Calculated properties

Compound & Symmetry & Case & Theory & Remark & top zone-centre optical mode [1/cm] & observed \\
\hline
hcp Ru & No. 194 & - & SevenNet-0 (machine-learned potential) & without LO-TO splitting & 161 & - \\
TaSiC2 & R3m & - & LDA & without LO-TO splitting & 744 & - \\
Sc2In3BN6 & Cm & - & PET-OMat-S (machine-learned potential) & without LO-TO splitting & 1063 & - \\
FeCoF$_{2}$Cl$_{2}$ & No. 65 & - & PBEsol & without LO-TO splitting & 405 & - \\
ordered SrHf$_{0.5}$Ti$_{0.5}$O$_{3}$ & No. 38 & - & PBEsol & without LO-TO splitting & 781 & - \\
InGa$_{2}$As$_{3}$ & No. 119 & -0.8% biaxial strain in the (001) plane & GFN1-xTB (tight binding) & without LO-TO splitting & 240 & - \\
InTe & No. 12 & - & PBE+D3(BJ) & without LO-TO splitting & 181 & - \\
rhombohedral MoS$_{2}$ & - & +1.5% biaxial strain in the (0001) plane, other dimensions held & SevenNet-l3i5+D3(BJ) (machine-learned potential) & without LO-TO splitting & 454 & unstrained MoS2 (P63/mmc): highest zone-centre phonon = 470 cm⁻¹ (300 K, infrared reflectivity) \\